How well do first-principles methods describe Li2WO4 (I41/amd)?

Volume. Calculations give 10.65 Å³/atom with r2SCAN. Measurements give 10.73 Å³/atom (diffraction).